the (100) N-melilite La₂N₄O₃Si₃ surface (3.9 Å thin film) was studied in PBEsol, where its CBM depth below vacuum equals 1.87 eV.

Within PBE, shandite Co₃S₂Sn₂ is found to have a near-Fermi-level density of states (DOS, window half-width ≈ 0.4 eV) of 0.508 states/eV per atom, a spin polarisation in the vicinity of the Fermi level of 23.36 % and a largest on-site spin moment of 0.343 μ_B. In experiments on it, the ordered moment is 0.32 μB (rhombohedral shandite-type, kagome Co layers, single crystal, for Co, 2 K, bulk magnetization).

Within PBEsol, AgCuPtZn (Pmm2) is found to have a bulk modulus B_0 of 162 GPa.

A sheet of α-MgCl2 (R-3m) (3 layers) was studied in r2SCAN+D3(BJ), where its computed minimum direct band gap equals 6.768 eV. In the lab, bulk MgCl2 (R-3m) shows a band gap of 9.2 eV.

3R-CuInO₂ was studied in AM05, where its computed widest band gap in the vicinity of the Fermi level equals 0.336 eV and its computed gap between the highest occupied and lowest unoccupied levels equals 0.336 eV.

A sheet of beta-GaSe (P63/mmc) (4 layers) was studied in r2SCAN+D3(BJ), where its computed band-gap energy equals 1.60 eV. In experiments on GaSe (P63/mmc), the band gap is 2.3 eV (film, 3 layers, 77 K, scanning tunnelling spectroscopy).

Within r2SCAN+rVV10, a sheet of gamma-InSe (R3m) (1 layer) (remark: doubtful: it includes the strain energy of another functional's geometry) is found to have a heat of formation of -0.60 eV per atom.

Within PBEsol, a neutral gallium monovacancy (V_Ga) (site 2 of 2) in Al₂As₅Ga₂In (Cm) (cell size N_atoms = 30) (remark: doubtful: the moment doesn't fit the electron count, so bands are partly filled on this k-mesh) is found to have a computed gap between the highest occupied and lowest unoccupied levels of 0.000 eV.

A neutral indium monovacancy (V_In) (site 1 of 3) in GaIn₃P₄ (Cm) (cell size N_atoms = 32) was studied in LAK (remark: doubtful: the moment doesn't fit the electron count, so bands are partly filled on this k-mesh), where its total spin magnetic moment of the cell equals 1.518 μ_B and its largest on-site spin moment equals 0.273 μ_B.

the (001) O₂Ti surface (Pnma) (18.0 Å thin film) was studied in Buckingham (force field), where its surface energy σ equals 0.74 J/m². Experimentally, O2Ti (rutile, P42/mnm) has a mean surface energy of 2.2 J/m² (calorimetry).

HfZrO4 (I41/a) was studied in PBEsol, where its a-axis lattice constant equals 5.048 Å, its unit-cell parameter c equals 10.31 Å, its theoretical density equals 8.439 g/cm^3, its mean NN distance equals 2.060 Å and its average distance between Zr and its 4 nearest neighbours equals 2.078 Å.

the (101̄0) HfZr surface (R3̄m) (4.6 Å thin film) was studied in PBE, where its computed band-gap energy equals 0.00 eV.

Within HSE06@PBE, selenium on the tellurium site (Se_Te) (next to 4 Zn) in MgTe₃Zn₂ (P3m1) (on 1 of 12 sublattice sites) is found to have a computed widest band gap in the vicinity of the Fermi level of 2.074 eV and a computed gap between the highest occupied and lowest unoccupied levels of 2.074 eV.

Within LDA, a (111) film of Ag (roughly 9 Å in thickness, outermost Ag sites occupied by Fe) is found to have a net spin moment of 1.51 μB per atom.

A sheet of AuAsP2Se7 (C2) (2 layers) was studied in PBE+D3(BJ), where its cleavage energy E_cl equals 0.37 J/m².

In2SeS (P63mc) was studied in r2SCAN+D3(BJ) (remark: doubtful: it includes the strain energy of another functional's geometry), where its heat of formation equals -0.71 eV per atom.

Br₆K₂Os (Fm3̄m) was studied in PBE, where its near-Fermi-level density of states (DOS, window half-width ≈ 0.4 eV) equals 0.420 states/eV per atom, its spin polarisation in the vicinity of the Fermi level equals -74.87 % and its largest on-site spin moment equals 1.411 μ_B.

Within r2SCAN, a neutral Ni vacancy (next to 8 Co, 2 Mn and 2 Ni) in MnCo4Ni3 (P-4m2) (32-atom cell) is found to have a near-Fermi-level density of states (DOS, window half-width ≈ 0.4 eV) of 0.807 states/eV per atom, a spin polarisation in the vicinity of the Fermi level of -60.06 %, a total spin magnetic moment of the cell of 50.15 μ_B and a largest on-site spin moment of 3.360 μ_B.

Within SevenNet-l3i5 (machine-learned potential), Au4Al5Ga3 (P-43m) is found to have a heat of formation of -0.36 eV per atom.

the (112̄0) PdSe surface (P6₃/mmc) (5.7 Å thin film) was studied in PBEsol, where its mean NN distance equals 2.508 Å, its vertical distance between the film's topmost and bottommost nuclei equals 3.719 Å and its shortest interatomic contact equals 2.505 Å.

Sb substituting for Nb in NbWS2Se2 (P3m1) (1 in 4) was studied in GFN1-xTB (tight binding), where its near-Fermi-level density of states (DOS, window half-width ≈ 0.4 eV) equals 0.418 states/eV per atom.

Germanium on the phosphorus site (Ge_P) (next to 1 Ga and 3 In) in GaInP₂ (R3m) (6.25% Ge substitution) was studied in PBEsol (remark: doubtful: the moment doesn't fit the electron count, so bands are partly filled on this k-mesh), where its computed gap between the highest occupied and lowest unoccupied levels equals 0.000 eV.

Within optB88-vdW, the (11-20) surface of CuPt-ordered GaInAs2 (R3m) (4.2 Å film) is found to have a VBM depth below vacuum of 5.31 eV.

Within r2SCAN, GeLaO₇SiY (P1) is found to have a heat of formation of -3.14 eV per atom.

Indium on the silicon site (In_Si) (site 2 of 2) in Ge₃Si₂Sn (P3m1) (on 1 of 8 sublattice sites) was studied in LDA, where its near-Fermi-level density of states (DOS, window half-width ≈ 0.4 eV) equals 0.131 states/eV per atom.

Within r2SCAN+rVV10, C₂Se₃TeTi₄ (Amm2) (remark: doubtful: it includes the strain energy of another functional's geometry) is found to have a mixing enthalpy with respect to I4/mmm Ti₂CTe₂ and I4/mmm Ti₂CSe₂ of -3.187 meV per atom.

Within HSE06@PBE, a sheet of PS₃Sn (R3̄) (1-layer-thick film) is found to have a CBM depth below vacuum of 3.83 eV.

Within PBE+D3(BJ), a sheet of Bi₄Sb₂Te₉ (C2/m) (1-layer-thick film) is found to have a mean NN distance of 3.050 Å, a thickness t measured between outermost atomic centres of 7.630 Å, an a-axis lattice constant of 4.308 Å and a cell length b of 22.44 Å.

Within PET-MAD-S 1.6 (machine-learned potential), a neutral Se-on-Te antisite in PtSeTe (P3m1) (27-atom cell, from the pure elements) (remark: doubtful: it includes the strain energy of another functional's geometry) is found to have a formation energy of -0.04 eV.

Within r2SCAN+D3(BJ), S substituting for Br (site 4 of 12) in NaLiNb2Br12 (Pc) (1 in 24) (remark: doubtful: it includes the strain energy of another functional's geometry) is found to have a substitution energy E_sub of 1.99 eV.

The (111) surface of Fe3Ge (Pm-3m) (6.2 Å film) was studied in PBE (remark: doubtful: it includes the strain energy of another functional's geometry), where its surface energy σ equals 1.48 J/m².

Within r2SCAN, Hg₂STe₂Zn (Cm) is found to have an isotropic aggregate V_S of 1.579 km/s and a θ_D from elastic constants of 170.4 K.